{"formula": "ordered Mg0.5Zn0.125Cd0.375Te", "sg": "R3m", "xc": "PBE+D4", "calculated band gap Eg [eV]": 1.2}
{"formula": "CdHgZn3S5", "sg": "R3m", "case": "(11-20) surface, 5.9 Å film", "xc": "rev-vdW-DF2", "calculated band gap Eg [eV]": 1.8}
{"formula": "CsCNS", "sg": "Pnma", "xc": "PBE0@PBE", "calculated band gap Eg [eV]": 6.2}
{"formula": "LaBiAl2O6", "sg": "I-42m", "xc": "PBE", "calculated band gap Eg [eV]": 2.6}
{"formula": "β-GaSe", "sg": "P63/mmc", "case": "isolated sheet, 3L", "xc": "PBEsol", "calculated band gap Eg [eV]": 1.2, "experiment": "GaSe (P63/mmc): band gap = 2.3 eV (film, 3 layers, 77 K, scanning tunnelling spectroscopy)"}
{"formula": "Ba4ScSbTa2O12", "sg": "P4/mmm", "xc": "revPBE", "calculated band gap Eg [eV]": 0.0}
{"formula": "marcasite-type FeP2 (010)", "case": "8.4 Å thick film", "xc": "LAK", "remark": "doubtful: so small a gap may close between the k-points", "calculated band gap Eg [eV]": 0.0, "experiment": "bulk FeP2 (C18, Pnnm): band gap = 0.4 eV"}
{"formula": "BiSbTe3", "sg": "C2/m", "case": "isolated sheet, 1 ML", "xc": "HSE06@PBE", "calculated band gap Eg [eV]": 1.3}
{"formula": "ordered InP0.8As0.2", "sg": "Imm2", "xc": "PBE", "calculated band gap Eg [eV]": 0.2}
{"formula": "NdRh2Si2", "sg": "I4/mmm", "xc": "PBE", "calculated band gap Eg [eV]": 0.0}
{"formula": "SnS2", "sg": "P42/nmc", "xc": "HSE06@PBE", "calculated band gap Eg [eV]": 1.8, "experiment": "SnS2 (P-3m1): band gap = 2.28 eV (single crystal, p-type, halogen-free vapor transport, 5% excess sulfur)"}
{"formula": "AgInCl4", "sg": "C2/m", "case": "isolated sheet, 2L", "xc": "LDA", "calculated band gap Eg [eV]": 1.7}
{"formula": "MnTiI6", "sg": "R3", "case": "isolated sheet, 2L", "xc": "LDA", "calculated band gap Eg [eV]": 0.3}
{"formula": "Sn5Si4C3", "sg": "Cm", "xc": "SCAN", "calculated band gap Eg [eV]": 0.0}
{"formula": "RuCoAl2 (110)", "sg": "P4/mmm", "case": "8.2 Å thick film", "xc": "r2SCAN", "calculated band gap Eg [eV]": 0.0}
{"formula": "Rb2Mg8YLuSb8", "sg": "C2/m", "xc": "HSE06@PBE", "calculated band gap Eg [eV]": 0.8}
{"formula": "TaN", "case": "(11-20)-oriented film, ≈10 Å thick, Ta → V substitution at the outermost Ta sites", "xc": "PBEsol", "calculated band gap Eg [eV]": 0.0}
{"formula": "tungstenite (WS2)", "sg": "P63/mmc", "case": "isolated sheet, 1 ML", "xc": "r²SCAN+rVV10", "calculated band gap Eg [eV]": 2.0, "experiment": "WS2 (2H monolayer, P63/mmc): optical gap = 1.95 eV (monolayer, film, 280 K, photoluminescence)"}
{"formula": "Na3As-type Na3P (0001)", "case": "4.4 Å thick film", "xc": "PBEsol", "calculated band gap Eg [eV]": 0.5}
{"formula": "MgCdZn2O4", "sg": "Amm2", "xc": "HSE06", "calculated band gap Eg [eV]": 2.2}
{"formula": "chalcopyrite ZnSnP2", "sg": "I-42d", "xc": "HSE06@PBE", "calculated band gap Eg [eV]": 1.7, "experiment": "band gap = 1.66 eV (298 K, direct)"}
{"formula": "ordered Al0.25In0.5Ga0.25As0.5P0.5", "sg": "Cmm2", "xc": "r2SCAN", "calculated band gap Eg [eV]": 1.1}
{"formula": "zinc-blende GaN", "sg": "F-43m", "xc": "HSE06@PBE", "calculated band gap Eg [eV]": 3.0, "experiment": "band gap = 3.24 eV (zincblende, 300 K, direct)"}
{"formula": "ordered Ba0.5Sr0.5FI (11-20)", "sg": "R-3m", "case": "8.5 Å thick film", "xc": "PBE", "calculated band gap Eg [eV]": 3.4}
{"formula": "Zn2SSe", "sg": "P3m1", "case": "(11-20) surface, 5.8 Å film", "xc": "HSE06@PBE", "calculated band gap Eg [eV]": 3.6}
{"formula": "NaC", "sg": "I41/acd", "xc": "PBE0@PBE", "calculated band gap Eg [eV]": 5.4}
{"formula": "Sc2YInO6", "sg": "R3", "xc": "PBE0", "calculated band gap Eg [eV]": 6.3}
{"formula": "Ga2AlAs3", "sg": "P3m1", "xc": "HSE06@PBE", "calculated band gap Eg [eV]": 1.2}
{"formula": "PtNiAl2", "sg": "Pmn21", "case": "(100) surface, 6.2 Å film", "xc": "r2SCAN", "calculated band gap Eg [eV]": 0.0}
{"formula": "TiSiO4", "sg": "Pmc21", "xc": "rSCAN", "calculated band gap Eg [eV]": 4.1}
{"formula": "MoN", "case": "(11-20) film, about 9 Å thick", "xc": "PBE", "calculated band gap Eg [eV]": 0.0}
{"formula": "Fe3MnPtNi (110)", "sg": "P4mm", "case": "7.2 Å thick film", "xc": "r2SCAN", "calculated band gap Eg [eV]": 0.0}